Calculated properties

hcp titanium by MEAM (force field) (remark: without LO-TO splitting) => top zone-centre optical mode 257 cm⁻¹
hcp scandium (P63/mmc, hexagonal), -4.5% uniaxial strain along [0001] by PW91 (remark: without LO-TO splitting) => top zone-centre optical mode 263 cm⁻¹; vs experiment: unstrained Sc (P63/mmc): highest zone-centre phonon = 230.5 cm⁻¹ (inelastic neutron scattering)
YNiSb (F-43m) by GGA-PBEsol (remark: without LO-TO splitting) => top zone-centre optical mode 202 cm⁻¹
rock-salt tin telluride (Fm-3m, cubic) by GGA-PBEsol (remark: without LO-TO splitting) => top zone-centre optical mode 34 cm⁻¹; vs experiment: zone-centre TO phonon = 3.2 meV, or 25.8 cm⁻¹ (rock salt, 4 K)
Y2C (diyttrium carbide) (R-3m, rhombohedral) by GGA-PBEsol (remark: without LO-TO splitting) => top zone-centre optical mode 396 cm⁻¹
rock-salt zirconium carbide by LDA (remark: without LO-TO splitting) => top zone-centre optical mode 449 cm⁻¹; vs experiment: zone-centre TO phonon = 13 THz (zone-centre optical mode, TO and LO not distinguished)
hieratite (potassium hexafluorosilicate), at 6 GPa by GGA-PBEsol (remark: without LO-TO splitting) => top zone-centre optical mode 745 cm⁻¹; vs experiment: K2SiF6 (cubic, Fm-3m) at ambient pressure: highest zone-centre phonon = 722 cm⁻¹ (powder, infrared and INS)
CrB-type niobium monoboride, -1% uniaxial strain along [010] by GGA-PBEsol (remark: without LO-TO splitting) => top zone-centre optical mode 614 cm⁻¹
AlB2P2As (I-4m2, tetragonal), +0.5% uniaxial strain along [001] by GGA-PBEsol (remark: without LO-TO splitting) => top zone-centre optical mode 693 cm⁻¹
TaNb2 (Fd-3m, cubic), on the lattice of TaV2 by PET-MAD-S 1.6 (machine-learned potential) (remark: without LO-TO splitting) => top zone-centre optical mode 503 cm⁻¹
half-Heusler LiCdN (F-43m) by LDA (remark: without LO-TO splitting) => top zone-centre optical mode 346 cm⁻¹
B1 lanthanum monotelluride, -3% biaxial strain in the (111) plane by MACE-MPA-0 (machine-learned potential) (remark: without LO-TO splitting) => top zone-centre optical mode 141 cm⁻¹
B3PAsSb (Imm2, orthorhombic) by PET-OMAD-S (machine-learned potential) (remark: without LO-TO splitting) => top zone-centre optical mode 711 cm⁻¹
low quartz (silica) by GGA-PBEsol (remark: without LO-TO splitting) => top zone-centre optical mode 1140 cm⁻¹; vs experiment: highest zone-centre phonon = 1157 cm⁻¹ (1.5 K, infrared reflectivity fit)
magnesium metagermanate ilmenite, at 4 GPa by GGA-PBEsol (remark: without LO-TO splitting) => top zone-centre optical mode 706 cm⁻¹; vs experiment: MgGeO3 (R-3) at ambient pressure: highest zone-centre phonon = 722 cm⁻¹ (powder, Raman and infrared spectroscopy)
2H-silicon carbide (P63mc, hexagonal), at 1.5 GPa by Vashishta (force field) (remark: without LO-TO splitting) => top zone-centre optical mode 1019 cm⁻¹; vs experiment: SiC (3C (zinc blende), F-43m) at ambient pressure: highest zone-centre phonon = 797.5 cm⁻¹ (292 K, FTIR reflectance)
rorisite (CaFCl) (P4/nmm, tetragonal), at 6 GPa by GGA-PBEsol (remark: without LO-TO splitting) => top zone-centre optical mode 370 cm⁻¹
HfSiC2 (P3m1, trigonal), at 4 GPa by GGA-PBEsol (remark: without LO-TO splitting) => top zone-centre optical mode 801 cm⁻¹
KLaS2 (potassium lanthanum sulfide) (R-3m, rhombohedral) by GGA-PBEsol (remark: without LO-TO splitting) => top zone-centre optical mode 239 cm⁻¹
hexagonal titanium diboride, -2.4% uniaxial strain along [1-100] by GGA-PBEsol (remark: without LO-TO splitting) => top zone-centre optical mode 972 cm⁻¹
CSi7 (P3m1, trigonal) by PET-OMAD-S (machine-learned potential) (remark: without LO-TO splitting) => top zone-centre optical mode 714 cm⁻¹
AlWRuC (P-6m2, hexagonal) by GGA-PBEsol (remark: without LO-TO splitting) => top zone-centre optical mode 670 cm⁻¹
RuSe2 (Pa-3), at 1.5 GPa by GGA-PBEsol (remark: without LO-TO splitting) => top zone-centre optical mode 288 cm⁻¹
YCu (Pm-3m) by GGA-PBEsol (remark: without LO-TO splitting) => top zone-centre optical mode 146 cm⁻¹